Simulation summary

Crystal, Space group, System, Method, Remark, Result, lab value
BeCd3STe3, P3m1, -, HSE06, -, calculated smallest valence-to-conduction band gap at the same k-point 1.246 eV; directionally averaged hole effective mass (harmonic mean) 0.299 m0, -
AgZnInS3, Cm, -, evGW0@r2SCAN, -, calculated smallest valence-to-conduction band gap at the same k-point 1.641 eV, -
3R-gallium(II) selenide, -, -, HISS, -, calculated smallest valence-to-conduction band gap at the same k-point 2.286 eV, band gap = 2.0 eV
HgZn4S5, I-4, -, HSE06, -, calculated smallest valence-to-conduction band gap at the same k-point 2.575 eV, -
RbScTe2, P63/mmc, "(0001) plane strained biaxially by +1.6%, remaining dimensions unchanged", DD-PBE0, -, calculated smallest valence-to-conduction band gap at the same k-point 2.335 eV, -
HgAt2, P42/nmc, -, LDA, -, calculated smallest valence-to-conduction band gap at the same k-point 0.160 eV, -
AgCNS, R3m, +1.5% [1-100] uniaxial strain, DSH, -, calculated smallest valence-to-conduction band gap at the same k-point 5.275 eV, -
HfPdGe, F-43m, lattice fixed to that of TiPdGe, GW (G0W0 from PBE), -, calculated smallest valence-to-conduction band gap at the same k-point 2.126 eV, -
tin(IV) selenide, R-3m, pressure: 4.5 GPa, HSE06, -, calculated smallest valence-to-conduction band gap at the same k-point 0.796 eV, "SnSe2 (CdI2 type, P-3m1) at ambient pressure: smallest direct gap = 1.97 eV (single crystal, 77 K, allowed direct transitions, optical absorption edge)"
MgTlAs, P4/nmm, lattice fixed to that of MgTlSb, GLLB-SC, -, calculated smallest valence-to-conduction band gap at the same k-point 0.286 eV, -
Mg2CdZnTe4, P-4m2, +1% biaxial strain in the (110) plane, N12-SX, -, calculated smallest valence-to-conduction band gap at the same k-point 2.372 eV, -
Li3N, Pm-3m, "+3% uniaxial strain along [001], other dimensions held", HSE06, -, calculated smallest valence-to-conduction band gap at the same k-point 2.454 eV, -
Pb2CaS3, P-3m1, -, TASK, -, calculated smallest valence-to-conduction band gap at the same k-point 2.308 eV, -
ZrRu2Si, Fm-3m, lattice fixed to that of TiRu2Si, HSEsol, -, calculated smallest valence-to-conduction band gap at the same k-point 1.185 eV, -
Cu2ZnSnS4, I-42m, +1.5% uniaxial strain along [100], r2SCANh, -, calculated smallest valence-to-conduction band gap at the same k-point 1.030 eV; strain-induced change in total energy 0.741 meV per atom; uniaxial stress σ (positive in tension) 0.810 GPa, -
CdI2-type hafnium disulphide, -, pressure: 4.5 GPa, HSE06+D3(BJ), -, calculated smallest valence-to-conduction band gap at the same k-point 2.510 eV, -
SrPdTe, I41md, -, LDA, doubtful: the gap is so narrow that the bands may be crossed or inverted, calculated smallest valence-to-conduction band gap at the same k-point 0.301 eV, -
CdHg2ZnS4, P3m1, -, mBJ, -, calculated smallest valence-to-conduction band gap at the same k-point 1.386 eV, -
Cu2InAlO4, C2/m, -, EV93, -, calculated smallest valence-to-conduction band gap at the same k-point 1.367 eV, -
InGaAl2N4, I-42m, -, evGW0@r2SCAN, -, calculated smallest valence-to-conduction band gap at the same k-point 3.376 eV, -
NaIn2I3, Immm, (010) in-plane biaxial strain of -3%, LDA (VWN), -, calculated smallest valence-to-conduction band gap at the same k-point 1.753 eV, -
ScGaAl2N4, Pm, pressure: 4 GPa, PBEsol, -, calculated smallest valence-to-conduction band gap at the same k-point 3.170 eV, -
Ga2Al3P5, R3m, at 2 GPa, PBEsol, -, calculated smallest valence-to-conduction band gap at the same k-point 2.009 eV, -
SrAl2C2, P-3m1, -, optB88-vdW, -, calculated smallest valence-to-conduction band gap at the same k-point 1.301 eV, -
LiZrPtIn, F-43m, (001) in-plane biaxial strain of +2%, PBEsol, -, calculated smallest valence-to-conduction band gap at the same k-point 1.512 eV, -
Li3BrICl, Cc, "(100) plane strained biaxially by +1.5%, remaining dimensions unchanged", HSE06, -, calculated smallest valence-to-conduction band gap at the same k-point 5.422 eV, -
CdMg2Zn2Se5, R3m, -, TASK, -, calculated smallest valence-to-conduction band gap at the same k-point 2.867 eV, -
silicon dioxide, C2221, pressure: 4 GPa, r²SCAN, -, calculated smallest valence-to-conduction band gap at the same k-point 6.575 eV, "SiO2 (P42/mnm) at ambient pressure: optical gap = 8.75 eV (single crystal, 290 K, optical absorption threshold)"
MgCdO2, R-3m, -, B3LYP, -, calculated smallest valence-to-conduction band gap at the same k-point 3.827 eV, -
half-Heusler TaIrGe, -, (110) in-plane biaxial strain of +0.8%, HSE06, -, calculated smallest valence-to-conduction band gap at the same k-point 2.362 eV, -
NaHgSbO4, I-4, -, HSE12s, doubtful: it relaxed to a cell whose proportions differ from the given one's by over 8%, calculated smallest valence-to-conduction band gap at the same k-point 3.112 eV; directionally averaged hole effective mass (harmonic mean) 2.427 m0; elastic constant C11 50.52 GPa; elastic constant C12 44.89 GPa; elastic constant C13 35.31 GPa; elastic constant C33 35.25 GPa, -
SnPS3, R-3, "-3% uniaxial strain along [11-20], other dimensions held", GW (G0W0 from PBE), -, calculated smallest valence-to-conduction band gap at the same k-point 2.479 eV, -